Calculated properties

* L12 Pd3Pt (Pm-3m): SevenNet-l3i5 (machine-learned potential) volume 15.5 Å³/atom
* CaF₂ (Fm3̄m), at 8 gigapascals: DFT (PBEsol) computed E_g 7.71 eV; vs experimental value: CaF2 (Fm-3m) at ambient pressure: band gap 12.0 eV (298 K)
* AlB2-type MgB₂ (P6/mmm): r2SCAN meta-GGA intrinsic resistivity at 300 K 6.6 uOhm cm; vs experimental value: resistivity 9.6 μΩ cm (polycrystal, 300 K)
* antifluorite Mg₂Si: DFT (PBEsol) (remark: without LO-TO splitting) maximum zone-center phonon frequency (no LO-TO splitting) 282 cm^-1; vs experimental value: highest zone-centre phonon 267 cm⁻¹ (at 300 K)
* γ-CuTi-type TiAg, +3% (001) biaxial strain: DFT (PBEsol) volume 17.0 Å³/atom; vs experimental value: unstrained TiAg (P4/mmm): volume 17.17 Å³/atom (diffraction)
* LaY₃S₄ (Pm3̄m): PET-OMAD-S (machine-learned potential) volume 21.5 Å³/atom
* In₂GaN₃ (P3̄m1), +2% (0001) biaxial strain: GFN1-xTB (tight binding) volume 13.4 Å³/atom
* KYO2 (R-3m): PBE0@PBE computed lowest direct bandgap 6.758 eV
* NbWCN (P3m1): SevenNet-0 (machine-learned potential) ΔH_f -0.24 eV/atom
* rocksalt HfC: RPBE average DOS within approximately ±0.4 eV of the Fermi level 0.148 states/eV per atom, direction-averaged Drude plasma frequency 3.563 eV, directionally averaged resistivity–mean free path product 27.27 10⁻¹⁶ Ω m²
* hexagonal close-packed Ru: DFT (PBEsol) Debye temperature Θ_D from the average sound velocity 582.5 K; vs experimental value: Debye temperature 600 K (hexagonal, approximate)
* LiMgP (F4̄3m), at the lattice parameters of LiMgAs: DFT (PBEsol) computed E_g 1.48 eV; vs experimental value: unstrained LiMgP (cubic MgAgAs type (C1b, half-Heusler), F-43m): band gap 2.3 eV (powder, 300 K, UV-Vis diffuse reflectance)
* La₃YS₄ (Pm3̄m): DFT (PBEsol) B_0 93 GPa
* BAlP2 (P-4m2): DFT (PBE) hole conductivity effective mass (directional harmonic mean) 0.352 m₀
* antiperovskite Sr₃NSb, at 1 gigapascals: rev-vdW-DF2 (remark: doubtful: the gap is so narrow that the bands may be crossed or inverted) computed lowest direct bandgap 0.035 eV; vs experimental value: Sr3NSb (Pm-3m): optical gap 1.15 eV (at an unstated temperature, by diffuse reflectance, on a powder)
* NaNCO (R3m), (112̄0) plane strained biaxially by +2%, remaining dimensions unchanged: DFT (PBEsol) computed lowest direct bandgap 4.485 eV
* TiWCN (P4/mmm): r2SCAN meta-GGA average DOS within approximately ±0.2 eV of the Fermi level 0.450 states/eV per atom, direction-averaged Drude plasma frequency 8.391 eV, basal-plane Drude plasma energy ħω_p 8.129 eV, intraband plasma energy for polarisation parallel to the c axis 8.891 eV, directionally averaged resistivity–mean free path product 5.655 10⁻¹⁶ Ω m², ρλ perpendicular to the c-axis 6.038 10⁻¹⁶ Ω m²
* rock-salt ScS (Fm-3m): DFT (PBEsol) (remark: doubtful) intrinsic resistivity at 300 K 27.8 uOhm cm; vs experimental value: resistivity 20 μΩ cm (300 K)
* Heusler HfNi₂Ga, at the lattice parameters of TaNi₂Ga: DFT (PBEsol) mean nearest-neighbour distance 2.557 angstrom, ⟨d⟩ from the Hf site to its 8 NNs 2.557 angstrom
* ordered Mg₀.₇₅Cd₀.₂₅Ag (Im3̄m): PET-OMAD-S (machine-learned potential) ΔH_f -0.21 eV/atom
* Ti2Mo2CN (I-4m2): r2SCAN meta-GGA lowest q = 0 optical phonon frequency ν_opt (minus sign if imaginary) 112.3 cm^-1
* 2H-YCuO2 (P63/mmc): DFT (PBEsol) volume 15.1 Å³/atom
* LaAl₂Sb₂ (P3̄m1): r2SCAN meta-GGA ρ_0λ along c 23.69 10⁻¹⁶ Ω m²
* V3NbN4 (P4/mmm): PW91 average DOS within approximately ±0.2 eV of the Fermi level 0.795 states/eV per atom